First-principles data

formula & symmetry & case & observed & functional & result \\
\hline
Ca-Mg-Al compound CaMgAl & Imma & (010) surface & - & r2SCAN & E$_{surf}$ 0.87 J/m^2 \\
Sc4CN & C2/m & (101) surface & - & r2SCAN & E$_{vac}$ − E$_F$ 2.79 eV \\
Lu$_4$Ni$_2$PbGe$_4$ (lutetium nickel lead germanide) & C2/m & (40$\bar{1}$) surface, NM calculation & - & r2SCAN & E$_{surf}$ 1.05 J/m^2 \\
NaZn$_4$As$_3$ (sodium zinc arsenide) & R$\bar{3}$m & - & - & r2SCAN & theoretical density 5.23 g/cc; energy relative to competing phases -16 meV/atom; E$_{coh}$ 2.30 eV per atom \\
Mg-Hg compound Mg$_2$Hg & Pnma & - & - & r2SCAN & theoretical density 6.64 g/cc; energy relative to competing phases -12 meV/atom; E$_{coh}$ 1.52 eV per atom; N(E$_F$) 0.34 per eV per atom \\
Y$_2$BeO$_4$ (yttrium beryllium oxide) & Pnma & - & - & HSE06 & formation energy per atom -3.45 eV per atom \\
O10 Te1 V2 Zn3 & P2$_1$/c & - & - & r2SCAN & magnetic moment per atom 0.00 μ_B/atom \\
Hf2Ga3 & Fdd2 & - & - & r2SCAN & calculated energy band gap 0.00 eV \\
HgBiAs (mercury bismuth arsenide) & P3m1 & - & - & r2SCAN+rVV10 & bulk modulus B$_0$ 30 GPa \\
As3 In5 Se3 & Pmm2 & - & - & HSEsol & V/N 28.7 Å³/atom \\
AuCu3-type NpPd$_3$ & - & - & - & r2SCAN & theoretical density 13.15 g/cc; energy relative to competing phases 9 meV/atom; E$_{coh}$ 4.89 eV per atom; N(E$_F$) 0.41 per eV per atom \\
AgSb2Te4 & R-3m & - & - & r2SCAN+D4 & area-normalized exfoliation energy 18.5 meV/Å^2 \\
Ge1 In1 Te2 & R$\bar{3}$m & (10$\bar{1}$4) surface & - & r2SCAN & E$_{vac}$ − E$_F$ 4.43 eV \\
Ge1 In1 Na1 Se4 & I$\bar{4}$ & - & - & DD-RSH-CAM with spin-orbit coupling & calculated lowest direct band-to-band transition energy minus band gap in DD-RSH-CAM 0.01 eV \\
cubic BaSnO$_3$ & - & - & smallest direct gap = 3.1 eV (cubic perovskite, single crystal, optical transmission) & HSE06 & calculated direct gap E$_g$^dir 3.08 eV \\
YMg4Pd & Pmma & - & - & r2SCAN+rVV10 & Wulff shape elongation 1.03; Wulff shape flatness 1.06; area fraction of the dominant facet family in the Wulff shape 42 %; weighted surface energy of the Wulff shape 1.101 J/m^2; 5 nm particle formation energy -0.138 eV per atom; equilibrium morphology sphericity 0.96 \\
hexagonal BaTcO$_3$ & - & - & - & r2SCAN & calculated direct gap E$_g$^dir 1.65 eV; calculated band gap with SOC 1.52 eV \\
Zr$_3$ZnO (zirconium zinc oxide) & Cmcm & - & - & LDA & modulus of elasticity in shear 75 GPa; Young's modulus E 194 GPa \\
AgHg2BS4 & Pmn21 & Li on Hg's site & - & the study of a defect (r2SCAN, against HSE06's band edges) & ΔE$_f$ of the defect at midgap under optimal growth conditions for its formation 0.11 eV; mid-gap defect formation energy minimised over sites and allowed chemical potentials 0.11 eV \\
MgZn$_2$Te$_3$ (magnesium zinc telluride) & Cc & Na$_\text{i}$ & - & the study of a defect (r2SCAN+rVV10, against HSE06's band edges) & ΔE$_f$ of the defect at midgap under optimal growth conditions for its formation 0.85 eV; formation energy of the interstitial with the Fermi level at midgap, referenced to the pure element -0.33 eV \\
Ti-Ta-W compound TiTa$_8$W$_2$ & C2/m & - & - & PBEsol & theoretical density 16.41 g/cc; energy relative to competing phases 20 meV/atom; N(E$_F$) 1.14 per eV per atom \\
As4 Mg1 Si2 Zn1 & I$\bar{4}$ & Fe$_\text{Si}$ & - & the study of a defect (r2SCAN, along one configuration coordinate) & defect emission linewidth (FWHM) at room temperature 0.21 eV; Huang-Rhys factor of the defect 4.3 \\
La-Ni-Zn compound La$_3$Ni$_3$Zn & Cmcm & (041) surface, NM calculation & - & PBEsol & E$_{surf}$ 1.05 J/m^2 \\
indium gallium aluminum oxide (InGaAl2O6) & Pna21 & (112) surface & - & r2SCAN & E$_{surf}$ 1.45 J/m^2 \\